Crystal & Symmetry & Case & measured & Method & Volume [A^3/atom] \\
\hline
CoNiO$_2$ & #166 & +1.5% biaxial strain parallel to (0001) & - & PBEsol & 9.5 \\
C49 TiSi2 & Cmcm & - & TiSi2 (Fddd): volume = 14.14 Å³/atom (diffraction) & PBEsol & 13.9 \\